| formula | space group | system | theory | remark | result | observed |
|---|---|---|---|---|---|---|
| NiAl4 | I4/m | (110) face, 13.0 Å film | PBE | - | E_surf 0.72 J/m2 | - |
| CuAlSSe | Cm | under -2.25% of biaxial strain in the (11-20) plane (on the ordered crystal's own axes) | mBJ | - | computed largest E_g near the Fermi energy 0.308 eV; computed occupied-unoccupied gap 0.308 eV | - |
| β-indium monoselenide | - | freestanding sheet, 3 layers | PBE+D3(BJ) | - | electron affinity 4.68 eV | InSe (layered, R3m): electron affinity = 4.45 eV (few layers) |
| Cd5HgS3Te3 | Pm | neutral v_Te defect (site 2 of 3), 24-atom cell, from the pure elements | rSCAN | doubtful: it includes the strain energy of another functional's geometry | E_f 2.83 eV | - |
| 2H-SiC | P63mc | (10-10) surface, 5.4 Å film, hydrogen-capped | optB88-vdW | - | electron affinity 1.46 eV | - |
| CaZnF4 | P4/mmm | - | LDA | doubtful: it includes the strain energy of another functional's geometry | energy relative to the composition-weighted average of CaF2 and ZnF2 in their Fm-3m forms 39.43 meV atom⁻¹ | - |
| WSeTe | Pm | - | LDA | - | computed largest E_g near the Fermi energy 0.732 eV; computed occupied-unoccupied gap 0.732 eV | - |
| BaSrTa2O6 | P4/mmm | - | PW91+SOC | - | mean density of states in a window of roughly ±0.4 eV centred on E_F 0.241 states/eV per atom | - |
| TaWC2 | Pmm2 | - | PBEsol | - | length of lattice vector a 2.847 Å; b-axis lattice constant 2.960 Å; cell parameter along the c axis 5.129 Å; calculated density 14.94 g cm⁻³; average nearest-neighbor distance 2.205 Å; mean separation ⟨d⟩ between carbon and its 6 closest neighbors 2.225 Å | - |
| NiPt | R-3m | (11-20) face, 8.0 Å film | LDA | - | work function φ 5.39 eV | - |
| tetragonal zirconium dioxide | - | (100) face, 5.4 Å film | PBEsol | - | ionization potential (IP) 5.01 eV | - |
| BaAg2SnS4 | I222 | - | PBE | - | V/N 26.2 Å^3/atom | volume = 24.78 Å³/atom (diffraction) |
| TiTaSi4 | F222 | - | optB88-vdW | doubtful: it includes the strain energy of another functional's geometry | formation energy per atom -0.34 eV atom⁻¹ | - |
| Mg2Zn2S3Se | P3m1 | (11-20) face, 9.8 Å film | PET-OMAD-S (machine-learned potential) | - | E_surf 0.49 J/m2 | - |
| NaAlSSe | R3m | - | LDA | - | lowest optical phonon frequency at Γ (imaginary shown as negative) 134.0 cm⁻¹ | - |
| In4AlGaAs6 | Cm | (010) face, 6.3 Å film | PBEsol | - | electron affinity 4.51 eV | - |